Simulation summary

According to MACE-MPA-0 (machine-learned potential), Mg$_{2}$ZrPt$_{3}$ (P4/mmm, no. 123) (remark: without LO-TO splitting) has a highest optical phonon frequency at Γ of 289 cm-1. At the HSE06 level, ZrTi$_{2}$CuN (P4/mmm, no. 123) (remark: without LO-TO splitting) shows a highest optical phonon frequency at Γ of 684 cm-1. According to PBEsol, CdPbSn$_{2}$Te$_{4}$ (P2/m, no. 10) (on the lattice of MgPbSn2Te4) (remark: without LO-TO splitting) has a highest optical phonon frequency at Γ of 119 cm-1. At the PBEsol level, MnCdZnO$_{3}$ (P$\bar{3}$m1, no. 164) (on the lattice of MgCdZnO3) (remark: without LO-TO splitting) shows a highest optical phonon frequency at Γ of 489 cm-1. At the MACE-MPA-0 (machine-learned potential) level, RbAgSb2S4 (C2) (remark: without LO-TO splitting) shows a highest optical phonon frequency at Γ of 333 cm-1. According to r²SCAN+D3(BJ)-ATM, CaCdZnS$_{3}$ (Cm, no. 8) (remark: without LO-TO splitting) has a highest optical phonon frequency at Γ of 317 cm-1. At the MACE-MPA-0 (machine-learned potential) level, AlSb (P6$_{3}$/mmc, no. 194) (+2% biaxial strain in the (0001) plane, other dimensions held) (remark: without LO-TO splitting) shows a highest optical phonon frequency at Γ of 210 cm-1. Experiment gives unstrained AlSb (F-43m) a highest zone-centre phonon of 319 cm⁻¹ (infrared reststrahlen reflectivity). At the LDA level, CoTeI (Pmmn, no. 59) (remark: without LO-TO splitting) shows a highest optical phonon frequency at Γ of 256 cm-1. According to r2SCAN, ordered Ag$_{2}$Te$_{0.5}$Se$_{2.5}$ (I4/m, no. 87) (remark: without LO-TO splitting) has a highest optical phonon frequency at Γ of 156 cm-1. At the PBEsol level, B4 ZnO (remark: without LO-TO splitting) shows a highest optical phonon frequency at Γ of 530 cm-1. Measurements on ZnO (P63mc) find a highest zone-centre phonon of 552 cm⁻¹ (the silent B1 mode, at 10 K, by inelastic neutron scattering, on a single crystal). According to PET-OMat-S (machine-learned potential), CsMgAuSe2 (Cmme) (remark: without LO-TO splitting) has a highest optical phonon frequency at Γ of 311 cm-1. According to HSE06, Ti$_{5}$Fe (P4/mmm, no. 123) (remark: without LO-TO splitting) has a highest optical phonon frequency at Γ of 335 cm-1. According to LDA, HfRuAl$_{2}$ (F$\bar{4}$3m, no. 216) (remark: without LO-TO splitting) has a highest optical phonon frequency at Γ of 342 cm-1. According to EAM (force field), NiAu (P4/nmm, no. 129) (remark: without LO-TO splitting) has a highest optical phonon frequency at Γ of 223 cm-1. At the r2SCAN level, YInSc2Al2N6 (Cm) (+4.5% shear strain between [001] and [010]) (remark: without LO-TO splitting) shows a highest optical phonon frequency at Γ of 688 cm-1. At the PBEsol level, ordered Sc$_{0.5}$Ga$_{0.5}$N (P$\bar{3}$m1, no. 164) (remark: without LO-TO splitting) shows a highest optical phonon frequency at Γ of 677 cm-1. According to r²SCAN+D3(BJ), 1T-TaSe$_{2}$ (P$\bar{3}$m1, no. 164) (remark: without LO-TO splitting) has a highest optical phonon frequency at Γ of 269 cm-1. At the MACE-MPA-0 (machine-learned potential) level, Pd2Pt2Al (C2/m) (remark: without LO-TO splitting) shows a highest optical phonon frequency at Γ of 203 cm-1. At the SevenNet-0 (machine-learned potential) level, HfZrCoNi (Amm2, no. 38) (remark: without LO-TO splitting) shows a highest optical phonon frequency at Γ of 201 cm-1. According to r2SCAN, Cu2GeS3 (Imm2) (-2.25% uniaxial strain along [010]) (remark: without LO-TO splitting) has a highest optical phonon frequency at Γ of 408 cm-1. At the r2SCAN level, In4AlSb5 (I-4m2) (remark: without LO-TO splitting) shows a highest optical phonon frequency at Γ of 305 cm-1. At the PBEsol level, In$_{2}$PBi (I$\bar{4}$2d, no. 122) (remark: without LO-TO splitting) shows a highest optical phonon frequency at Γ of 300 cm-1. At the r2SCAN level, CuGa3P2S2 (P-4m2) (remark: without LO-TO splitting) shows a highest optical phonon frequency at Γ of 391 cm-1. According to PBEsol, LiZrBi (P4/nmm, no. 129) (on the lattice of ScZrBi) (remark: without LO-TO splitting) has a highest optical phonon frequency at Γ of 252 cm-1. At the PET-OMat-S (machine-learned potential) level, Ta$_{2}$Zr$_{3}$VN$_{6}$ (P$\bar{6}$m2, no. 187) (remark: without LO-TO splitting) shows a highest optical phonon frequency at Γ of 646 cm-1. At the GFN1-xTB (tight binding) level, Ga4Al2As5Sb (P3m1) (remark: without LO-TO splitting) shows a highest optical phonon frequency at Γ of 377 cm-1. At the PBEsol level, In$_{2}$GaAs$_{3}$ (Cmc2$_{1}$, no. 36) (remark: without LO-TO splitting) shows a highest optical phonon frequency at Γ of 248 cm-1. At the PBEsol level, Nb$_{2}$TiMo$_{2}$ (I4/mmm, no. 139) (remark: without LO-TO splitting) shows a highest optical phonon frequency at Γ of 237 cm-1. At the SevenNet-0 (machine-learned potential) level, VRh (Cmmm, no. 65) (+1.5% biaxial strain in the (100) plane) (remark: without LO-TO splitting) shows a highest optical phonon frequency at Γ of 283 cm-1. According to PBEsol, AgCuZnSiSe$_{4}$ (I$\bar{4}$, no. 82) (remark: without LO-TO splitting) has a highest optical phonon frequency at Γ of 392 cm-1. According to r2SCAN, Mg$_{2}$SiO$_{4}$ (P$\bar{3}$m1, no. 164) (+1.2% uniaxial strain along [1-100]) (remark: without LO-TO splitting) has a highest optical phonon frequency at Γ of 982 cm-1. Experimentally, unstrained Mg2SiO4 (spinel, Fd-3m) has a highest zone-centre phonon of 837 cm⁻¹ (powder, micro-Raman). At the rVV10 level, InTe (P$\bar{3}$m1, no. 164) (remark: without LO-TO splitting) shows a highest optical phonon frequency at Γ of 188 cm-1.